DFT results

When ZnMgO2 (alloy, P63mc) is measured, the band gap is 4.5 eV (film). PBEsol+D3(BJ) predicts that ZnMgO₂ (Pmc2₁, No. 26) has a calculated direct band gap of 2.031 eV.

DFT-PBE predicts that the (001) B1 lanthanum monoselenide surface (18.3 Å film) has an electron work function of 2.45 eV.

SevenNet-l3i5 (machine-learned potential) predicts that a neutral O vacancy (5-fold site) in MgTiO3 (C2/m) (30-atom cell, from the pure elements) has an energy of formation of 6.01 eV.

r2SCAN+D3(BJ)-ATM predicts that a (110) thin film of indium arsenide (about 13 Å thick) has an electron affinity χ of 4.33 eV.

DFT-PBE gives the (11-20) Ga₃PAsSb surface (P3m1, No. 156) (8.2 Å film) an ionization potential (IP) of 4.87 eV.

In experiments on Tc (P63/mmc), the work function is 4.88 eV (polycrystal). revPBE gives the (0001) hexagonal close-packed technetium surface (8.8 Å film) an electron work function of 4.64 eV.

DFT-PBEsol gives the (11-20) MoNbN₂ surface (P-6m2, No. 187) (8.8 Å film) a surface energy γ of 1.94 J m-2.

Measurements on LaTe (Fm-3m) find a volume of 33.32 Å³/atom (diffraction). PBE+D3(BJ) gives rock-salt lanthanum monotelluride (Fm-3m, No. 225) a cell volume per atom of 32.8 Å³ per atom.

DFT-PBE predicts that N_C in Sn₂CGe (P-4m2, No. 115) (25% N) has an electronic density of states near the Fermi level (within about 0.4 eV) of 0.238 states/eV per atom.

DFT-r2SCAN predicts that the (110) Ru₂WTi surface (P4/mmm, No. 123) (12.5 Å film) has an electronic density of states near the Fermi level (within about 0.2 eV) of 0.761 states/eV per atom.

In experiments on HfO2 (P21/c), the volume is 11.53 Å³/atom (diffraction). SevenNet-l3i5 (machine-learned potential) gives monoclinic hafnium oxide (P2₁/c, No. 14) a cell volume per atom of 11.7 Å³ per atom.

DFT-r2SCAN predicts that the (11-20) In₄NP₃ surface (R3m, No. 160) (6.1 Å film) has an ionization potential (IP) of 5.27 eV.

DFT-PBE predicts that Te_S⁰ (site 3 of 6) in W₃TaS₆Te₂ (P3m1, No. 156) (36-atom cell, from the pure elements) (remark: doubtful: it includes the strain energy of another functional's geometry) has an energy of formation of 1.91 eV.

Experiment gives ZrC (Fm-3m) a formation enthalpy of -184.6 kJ/mol (fcc, 298 K). MACE-MPA-0 (machine-learned potential) predicts that cubic zirconium carbide has a formation energy from the elements of -0.88 eV per atom.

DFT (LDA) predicts that V_Bi⁰ (site 2 of 2) in TiBi₂MgO₆ (R3, No. 146) (30-atom cell) has a calculated widest gap in the density of states around EF of 1.777 eV and a calculated ε(lowest unoccupied) − ε(highest occupied) of 0.000 eV.

DFT-PBEsol predicts that the (11-20) ZnHgCdSe₃ surface (P3m1, No. 156) (10.5 Å film) has a surface energy γ of 0.26 J m-2.